First-principles data

- rhombohedral potassium iodate, started as R3: PBEsol+D3(BJ) computed Eg (direct) 1.420 eV [experiment: KIO3 (P1): optical gap 4.02 eV (single crystal, 298 K, optical absorption edge)]
- InGaS₃ (indium gallium sulfide) (space group R3c, No. 161), +1.6% biaxial strain in the (0001) plane: PBE E(ε) − E(0) 4.933 meV/atom, average in-plane normal stress (+ tensile, − compressive) 2.405 GPa
- AgAlB₄C₄ (space group P2/m, No. 10), +1% uniaxial strain along [001]: PBE cell volume per atom 9.7 Å³/atom
- Pb2ZrTiO6 (space group Pmm2): PBEsol lowest zone-centre optic mode frequency (negative when imaginary) 16.09 cm^-1
- InGaAl₂N₄ (indium gallium aluminum nitride) (space group P3m1, No. 156): PBE hole effective mass (harmonic mean over directions) 0.650 m₀
- Ta₃W₃N₄ (tantalum tungsten nitride) (space group P4mm, No. 99), +1.5% uniaxial strain along [001]: r2SCAN cell volume per atom 11.8 Å³/atom
- diamond cubic Si (space group Fd-3m): Tersoff (force field) cell volume per atom 20.0 Å³/atom [experiment: volume 20.02 Å³/atom (298 K, diffraction)]
- YOs₄Sb₁₂ (yttrium osmium antimonide) (space group Im3̄, No. 204): PET-OMAD-S (machine-learned potential) Hill-averaged shear modulus GH 43.97 GPa, Young's modulus (Voigt–Reuss–Hill average) 114.6 GPa, elastic constant C11 186.7 GPa, elastic constant C12 51.96 GPa, elastic constant C44 32.82 GPa, VRH Poisson's ratio 0.303
- YLuAl₂O₆ (yttrium lutetium aluminum oxide) (space group I4̄2m, No. 121), at 15 GPa: PET-OMat-S (machine-learned potential) cell volume per atom 9.5 Å³/atom
- CrMoN₂ (chromium molybdenum nitride) (space group Pnnm, No. 58): LDA (remark: doubtful: the cells may differ in a second way, such as a distortion that only some of them made, so their differences needn't come from the stated change) cell volume per atom 8.8 Å³/atom
- TiGeSiN₄ (space group Cm, No. 8): mBJ computed Eg (direct) 0.906 eV
- MgCo2O3 (space group Cmc21): rigid-ion Morse (force field) lowest zone-centre optic mode frequency (negative when imaginary) 78.30 cm^-1
- ordered Si₀.₅Ge₀.₅ (space group P3̄m1, No. 164): RPBE cell volume per atom 22.6 Å³/atom
- NaAg₂BN₂ (space group I4/mmm, No. 139): PBEsol cell volume per atom 14.0 Å³/atom
- TiNi2In (space group Fm-3m): vdW-DF-C09 cell volume per atom 13.9 Å³/atom
- Ta₂Ru₂CN₃ (space group P3m1, No. 156): MACE-MPA-0 (machine-learned potential) (remark: without LO-TO splitting) highest optical phonon frequency at Γ 545 cm^-1
- Sr₂ZrTiO₆ (strontium zirconium titanium oxide) (space group P4mm, No. 99): rigid-ion Morse (force field) (remark: doubtful) relative energy vs. the P4/mmm polymorph 12.65 meV/atom
- Mg₂Pt₃O₈ (magnesium platinum oxide) (space group P6₃mc, No. 186): PET-OMAD-S (machine-learned potential) elastic constant C44 44.50 GPa, VRH Poisson's ratio 0.311, speed of sound (longitudinal, polycrystalline) 4.978 km/s, transverse elastic wave velocity in the polycrystal 2.606 km/s, Debye temperature from elastic wave velocities 386.4 K
- 18R-zinc sulfide (space group R3m, No. 160), +1% uniaxial strain along [0001], other dimensions held: WC computed energy band gap 2.27 eV [experiment: unstrained ZnS (phase not stated): band gap 3.54 eV (298 K)]
- PbCdSSe (space group Amm2, No. 38): r²SCAN+rVV10 density of states within about 0.2 eV of the Fermi energy 0.079 states/eV per atom
- Ag₂PdPbO₄ (silver palladium lead oxide) (space group I4̄m2, No. 119): SevenNet-l3i5 (machine-learned potential) ΔEf -0.32 eV/atom
- In₂AlN₃ (indium aluminum nitride) (space group Cmc2₁, No. 36), -0.8% biaxial strain in the (100) plane: revPBE+D3(BJ) conduction-band effective mass 0.14 m₀
- Ba₂Cu₃O₄Cl₂ (space group I4/mmm, No. 139): r2SCAN cell volume per atom 19.5 Å³/atom [experiment: volume 19.10 Å³/atom (diffraction)]
- K₄Cd₂CS₂ (space group P4/mmm, No. 123), at 2 GPa: PBE relative volume change -8.725 %